| Formula | Space group | Functional | ΔEf [eV per atom] | experimental value |
|---|---|---|---|---|
| KSrBiHfO6 | F-43m | r2SCAN | -2.45 | - |
| Pt2LuSi | Pnma | r2SCAN | -1.24 | - |
| Zn8GeSi7Sb16 | I-4 | HSEsol | -0.03 | - |
| Zn2MoHf3 | Cmmm | r2SCAN | -0.22 | - |
| MgAg2GeO4 | I-4 | HSE06 | -1.39 | - |
| ZrTe7Se8O32 | P1 | r2SCANh | -1.04 | - |
| CsAg2BiS3 | P21/c | r2SCAN+rVV10 | -0.59 | - |
| monoclinic FeNbO4 | P2/c | HSE06 | -2.34 | - |
| CuCsS4 | P212121 | r2SCAN | -0.54 | - |
| Al2Ag9Ca | I41/amd | r2SCAN | -0.10 | - |
| RhO2 | P42/mnm | r2SCAN | -0.96 | formation enthalpy = -244.9 kJ/mol (powder, 298.15 K, solid-state EMF cell) |
| MgCd3Se4 | I-42m | r2SCAN+rVV10 | -0.91 | - |
| AlGa2AsTe3 | Cm | HSE06 | -0.46 | - |
| SnZnCu2Te3Se | P1 | r2SCAN+rVV10 | -0.29 | - |
| Sn16CdSr15O48 | I-42m | HSE06 | -2.21 | - |
| AgP15 | P-1 | r2SCAN+rVV10 | -0.01 | - |
| Ti4Ca4O11 | P1 | r2SCAN+U | -3.30 | - |
| ThGdTe6 | Amm2 | r2SCAN | -1.09 | - |
| CaNiSb2 | P4/nmm | r2SCAN | -0.61 | - |
| Rb3LiNb4P8O32 | P1 | HSE06 | -2.51 | - |
| Li2Ta3N5 | C2/m | PBEsol | -1.25 | - |
| NbInBi2O7 | Pmna | HSE06 | -1.74 | - |
| Bi7Cd16AlSb8O48 | R3 | r2SCANh | -1.43 | - |
| Sb2O6S | C2/c | HSE06 | -1.28 | - |
| Zn4Cr3SbP8O28 | P1 | HSE06 | -2.10 | - |
| CdLi2Ge | Fm-3m | r2SCAN+rVV10 | -0.25 | - |
| Ga5Zn3Ba2 | P-4m2 | r2SCAN+rVV10 | -0.41 | - |
| Mg11Cu2O13 | Immm | r2SCAN | -2.62 | - |
| Bi2Sr2Se5 | P-3m1 | vdW-DF-cx | -1.13 | - |
| Mn2FeGe5 | P-4n2 | r2SCAN | 0.07 | - |
| SmNiSi2 | Cmcm | r2SCAN | -0.88 | - |
| Li3ScBr6 | C2 | r2SCAN+rVV10 | -1.82 | - |